First-principles data

[DFT (r2SCAN)] Co3NiAs3S5 in R3: mass density = 5.90 g cm⁻³, energy relative to competing phases = 52 meV/atom, cohesive energy per atom = 3.93 eV per atom, N(E_F) = 0.26 per eV per atom
[RPBE] Ga2PdLu(0 1 0) surface in Cmcm: RPBE adsorption energy of H = 0.04 eV, RPBE adsorption energy of S = -1.86 eV, DFT-RPBE ΔΔE_ads(H − S) = 1.90 eV
[hybrid DFT (HSE06)] CdAs2 in I4_122: computed E_gap = 0.93 eV [experiment: band gap 0.99 eV (300 K, optical absorption)]
[DFT (r2SCAN)] scheelite-type LaAsO4: bulk modulus K = 138 GPa
[DFT (r2SCAN)] Ta2Ge(0 0 1) surface in I4/mmm: WF = 4.87 eV
[DFT (r2SCAN)] IrNi5 in C2/m: net spin moment = 0.81 μB/atom
[DFT (r2SCAN)] Ho5SiS4 in I4/m: atomic volume = 21.4 A^3/atom
[r2SCAN+rVV10] Rb5O2 in C2/c: atomic volume = 40.0 A^3/atom
[HSEsol] Bi7TlK16Cl40 in Cm: enthalpy of formation = -1.61 eV per atom
[DFT (r2SCAN)] Ru3BaO12 in R3c: enthalpy of formation = -1.05 eV per atom
[r2SCAN+rVV10] GdB in Cmcm: maximum local magnetic moment = 7.17 μ_B, μ_0M = 0.00 T, Fermi-level spin polarization magnitude = 0.00 %, energy of the lowest non-ferromagnetic order relative to the ferromagnetic state = -28 meV per magnetic atom
[DFT (r2SCAN)] La2GaN in Cmcm, (150) surface: surface formation energy = 0.75 J m-2
[r2SCAN+rVV10] In3Cu2La3 in Cmcm: Wulff-averaged surface energy = 1.03 J m-2, percentage area of the main crystallographic form in the equilibrium habit = 26 %, flatness of the minimum-surface-energy crystal shape = 1.15, elongation of the equilibrium crystal habit = 1.09, particle sphericity from the Wulff construction = 0.94, 5 nm particle formation energy = -0.252 eV per atom
[r2SCAN+rVV10] Al2InAs3 in Cc: net spin moment = 0.00 μB/atom
[DFT (r2SCAN)] DyNiGa5 in P4/mmm: G = 49 GPa, Young's modulus (Y) = 124 GPa
[a hybrid's calculation of manganese's light (HSE06 ΔSCF on r2SCAN+U's structure, scaled to measurement)] BaSrMgTeO6 in F-43m: photon energy of Mn(II) emission = 2.154 eV